Computed values

Calculations on SrNb2V2O11 [Cm] with HSE06 yield a calculated band gap of 3.70 eV. In the lab, it shows a band gap of 2.01 eV (powder, UV-vis diffuse reflectance).

Calculations on GdYbLuO4 [Pmc21] with r2SCAN yield a mean atomic volume of 13.8 Å³/atom.

Calculations on PtTe2Cl6 [P-1] with r²SCAN+D4 yield a formation energy of -0.67 eV atom⁻¹.

Calculations on Zr2Cu6P5 [I4/mmm] with r2SCAN yield a formation energy of -0.42 eV atom⁻¹.

Calculations on Na2PbHfF8 [I-4] with HSE06 yield a calculated minimum vertical gap between the valence and conduction bands of 7.25 eV.

Calculations on Y(OH)F2·H2O [Pnma] with DD-r²SCANH with spin-orbit coupling yield a calculated band gap of 10.43 eV.

Calculations on CsRb2Tl3Bi2 [Cmcm] with PBE yield a formation energy of -0.27 eV atom⁻¹.

With HSE06, we obtain for Rb2CuRhI6 [Fm-3m] a calculated band gap of 0.35 eV.